YbCl2 in Pbca by BLYP => volume 27.4 Å^3/atom [experiment: volume = 25.61 Å³/atom (diffraction)]
Fe2P-type dipalladium silicide by RPBE => volume 14.7 Å^3/atom [experiment: volume = 13.94 Å³/atom (diffraction)]
empressite (AgTe) by revPBE+D3 => volume 23.8 Å^3/atom [experiment: volume = 25.74 Å³/atom (diffraction)]
diamond-cubic germanium in Fd-3m, no. 227 by MS2 => volume 22.4 Å^3/atom [experiment: volume = 22.64 Å³/atom (298 K, diffraction)]
EuKPSe4 in P2_1/m, no. 11 by HSE06+D3 => volume 27.5 Å^3/atom [experiment: volume = 29.30 Å³/atom (173 K, diffraction)]
LB4 in I4_1cd, no. 110 by LAK => volume 9.0 Å^3/atom [experiment: volume = 8.89 Å³/atom (diffraction)]
ZnSb2O6 in P42/mnm by LAK => volume 11.6 Å^3/atom [experiment: volume = 11.19 Å³/atom (diffraction)]
D022 TaAl3 in I4/mmm by r2SCAN+rVV10 => volume 15.6 Å^3/atom [experiment: volume = 15.75 Å³/atom (293 K, diffraction)]
tetradymite-type Sb2Te2Se in R-3m, no. 166 by r2SCANh => volume 32.1 Å^3/atom [experiment: volume = 30.32 Å³/atom (302 K, diffraction)]
wurtzite zinc monosulfide in P6_3mc, no. 186 by DFT-PBEsol => volume 19.2 Å^3/atom [experiment: volume = 19.81 Å³/atom (diffraction)]
wurtz-stannite CZSiS by DFT-PBEsol => volume 17.6 Å^3/atom [experiment: volume = 18.26 Å³/atom (296 K, diffraction)]
scheelite-type lead molybdenum oxide by DFT-r2SCAN => volume 15.0 Å^3/atom [experiment: volume = 14.90 Å³/atom (diffraction)]
B2 AgSc by r2SCANh => volume 19.9 Å^3/atom [experiment: volume = 19.86 Å³/atom (diffraction)]
NaClO3 in P213 by MS2 => volume 14.1 Å^3/atom [experiment: volume = 14.12 Å³/atom (diffraction)]
dolomite calcium magnesium dicarbonate in R-3, no. 148 by optB88-vdW => volume 10.7 Å^3/atom [experiment: volume = 10.71 Å³/atom (diffraction)]
Sr2Co2O5 in Ima2 by rVV10 => volume 13.4 Å^3/atom [experiment: volume = 13.36 Å³/atom (diffraction)]
thallous selenate in Pnma, no. 62 by LAK => volume 19.4 Å^3/atom [experiment: volume = 18.84 Å³/atom (291 K, diffraction)]
L12 In3Tm by SCAN => volume 23.5 Å^3/atom [experiment: volume = 23.53 Å³/atom (diffraction)]
perovskite europium manganite by DFT-PBEsol => volume 10.8 Å^3/atom [experiment: volume = 11.67 Å³/atom (diffraction)]
kieserite-type FeSO4·H2O by DFT-PBE => volume 10.7 Å^3/atom [experiment: volume = 10.12 Å³/atom (193 K, diffraction)]
γ'-MoC in P63/mmc by BLYP => volume 10.9 Å^3/atom
tetragonal pentavanadium trisilicide by B3LYP => volume 13.0 Å^3/atom [experiment: volume = 13.21 Å³/atom (diffraction)]
Mg7Si4O14(OH)2 in C2 by HSE06+D3 => volume 9.1 Å^3/atom [experiment: Mg7Si4O14(OH)2 (Pmma): volume = 9.28 Å³/atom (diffraction)]
spinel cadmium thiochromite in Fd-3m, no. 227 by DFT-PBEsol => volume 18.7 Å^3/atom [experiment: volume = 19.05 Å³/atom (diffraction)]